First-principles data

Calculations on IrCo5 [Amm2] (external pressure of 6 GPa) with r²SCAN+rVV10 yield a total magnetic moment per atom of 1.58 μB per atom. With r²SCAN+D3(BJ), we obtain for AuAg2Cu2In7 [P2] (-1% biaxial strain in the (001) plane) a mean density of states in a window of roughly ±0.4 eV centred on EF of 0.343 states/eV per atom. With r²SCAN, we obtain for KLaTiO4 [P4/nmm] (remark: without LO-TO splitting) a maximum zone-center phonon frequency (no LO-TO splitting) of 881 1/cm. Calculations on alpha-Li2O ((110) in-plane biaxial strain of +1.2%) with r²SCAN yield a cell volume per atom of 8.0 Å³/atom. Experimentally, unstrained Li2O (Fm-3m) has a volume of 8.22 Å³/atom (diffraction). Calculations on α-MgCl2 [R-3m] (+2% biaxial strain in the (0001) plane) with PBE+D3(BJ) (remark: without LO-TO splitting) yield a maximum zone-center phonon frequency (no LO-TO splitting) of 329 1/cm. Calculations on Ga5AlP6 [Pm] (-3% biaxial strain in the (001) plane) with GGA-PBEsol yield a longest P–neighbour distance in the first coordination sphere of 2.357 angstrom and a (001) out-of-plane strain of 1.506 %. Calculations on GeMo2SnTe6 [R3] ((0001) in-plane biaxial strain of -1%) with rev-vdW-DF2 yield a total magnetic moment per atom of 0.41 μB per atom. With WC, we obtain for cubic HfO2 a cell volume per atom of 10.7 Å³/atom. Experimentally, HfO2 (Fm-3m) has a volume of 11.15 Å³/atom (diffraction). Calculations on RhAgCd2 [Fm-3m] with GGA-PBE yield a mean density of states in a window of roughly ±0.2 eV centred on EF of 0.474 states/eV per atom, a mean Fermi velocity ⟨vF⟩ of 7.015 10⁵ m/s, an intraband plasma frequency ωp (isotropic average) of 6.330 eV and a product of resistivity and electron mean free path, averaged over directions of 9.837 10⁻¹⁶ Ω m². With GGA-PBE, we obtain for Sn2GeSi [Pmm2] ((001) plane strained biaxially by +1%, remaining dimensions unchanged) a mean density of states in a window of roughly ±0.2 eV centred on EF of 0.054 states/eV per atom. With GGA-PBE, we obtain for WAs2 [C2/m] (remark: doubtful: it includes the strain energy of another functional's geometry) a heat of formation of -0.05 eV/atom. Calculations on MgGe2O5 [Cmcm] with SevenNet-0 (machine-learned potential) yield an arithmetic mean of the Voigt and Reuss shear moduli of 69.71 GPa, a Hill Young's modulus EH of 183.1 GPa, a Poisson's ratio (Hill) of 0.313, a longitudinal wave velocity of the polycrystalline aggregate of 7.387 km/s, an aggregate shear-wave velocity VS of 3.853 km/s and a Debye temperature from elastic constants of 576.5 K. Calculations on In4AsN3 [P-43m] (uniaxial strain ∥ [111]: +2.25%) with PET-MAD-S 1.6 (machine-learned potential) yield a min. optical phonon freq. at Γ (imag. as negative) of 90.11 1/cm. With WC, we obtain for NaSc2AuO4 [C2/m] a theoretical E_gap of 2.40 eV. With GGA-PBEsol, we obtain for WMo [Cmme] ((001) plane strained biaxially by +1.5%, remaining dimensions unchanged) a mean density of states in a window of roughly ±0.2 eV centred on EF of 0.552 states/eV per atom, a mean Fermi velocity ⟨vF⟩ of 7.257 10⁵ m/s, a strain energy Es of 13.28 meV atom⁻¹ and a mean in-plane normal stress in the tension-positive convention of 9.637 GPa. Calculations on SnO2 [P6222] with PBE+D3 (remark: doubtful: it includes the strain energy of another functional's geometry) yield a relative energy E_rel (reference: P3221 structure) of 100.5 meV atom⁻¹. Calculations on CdSb [F-43m] with PW91 yield a mean density of states in a window of roughly ±0.2 eV centred on EF of 0.866 states/eV per atom and a mean Fermi velocity ⟨vF⟩ of 5.724 10⁵ m/s. With PET-OMat-S (machine-learned potential), we obtain for AgFeC2O6 [R-3] (-3% uniaxial strain along [0001]) (remark: not the ground state) a cell volume per atom of 11.1 Å³/atom. With HSE06@PBE, we obtain for InAlGa2S6 [Cm] a theoretical lowest direct band-gap energy E_dir of 2.639 eV. With HSE06@PBE, we obtain for Ge3Si3N8 [P-6] ((0001) in-plane biaxial strain of +0.75%) a theoretical lowest direct band-gap energy E_dir of 4.328 eV. With HSEsol, we obtain for a 2D slab of InSbSeTe2 (isotropic in-plane strain of -0.5%) (remark: doubtful) an electron affinity χ of 4.81 eV. With rev-vdW-DF2, we obtain for ZrN [P6_3/mmc] a mean density of states in a window of roughly ±0.2 eV centred on EF of 0.275 states/eV per atom. With GGA-PBEsol, we obtain for GdTaO4 [P2/c] (+3% biaxial strain in the (001) plane) a cell volume per atom of 12.9 Å³/atom. Experiment gives unstrained GdTaO4 (P2/c) a volume of 12.61 Å³/atom (diffraction). With HSE06@PBE, we obtain for BaAl2ZrO6 [Imm2] a theoretical E_gap of 5.25 eV. Calculations on CaCdO2 [P4/mmm] ((001) plane strained biaxially by +3.6%, remaining dimensions unchanged) with PET-OMAD-S (machine-learned potential) (remark: without LO-TO splitting) yield a maximum zone-center phonon frequency (no LO-TO splitting) of 387 1/cm. Calculations on LaYSc2O6 [P4/mmm] with HSE03 yield a theoretical E_gap of 3.69 eV. With PET-OMat-S (machine-learned potential), we obtain for Co3Cu [P-6m2] a C44 of 60.36 GPa, a Poisson's ratio (Hill) of 0.307, a longitudinal wave velocity of the polycrystalline aggregate of 5.508 km/s, an aggregate shear-wave velocity VS of 2.908 km/s and a Debye temperature from elastic constants of 434.2 K. Calculations on LuCoO3 perovskite with r²SCAN yield a total magnetic moment per atom of 0.00 μB per atom. Calculations on Sn [I4/mmm] with SevenNet-0 (machine-learned potential) yield a min. optical phonon freq. at Γ (imag. as negative) of 40.98 1/cm. With vdW-DF, we obtain for AlCo2Ni [P21/m] (on the lattice of IrCo2Ni) a mean density of states in a window of roughly ±0.2 eV centred on EF of 0.905 states/eV per atom, a degree of spin polarisation around EF of -40.30 % and a largest atomic spin magnetic moment of 1.348 μ_B. With PET-OMAD-S (machine-learned potential), we obtain for Nb2Ge3C5 [R3m] (remark: without LO-TO splitting) a maximum zone-center phonon frequency (no LO-TO splitting) of 706 1/cm. With r²SCAN, we obtain for YGa3 [Pm-3m] a Poisson's ratio (Hill) of 0.256, a longitudinal wave velocity of the polycrystalline aggregate of 4.524 km/s, an aggregate shear-wave velocity VS of 2.591 km/s and a Debye temperature from elastic constants of 320.8 K.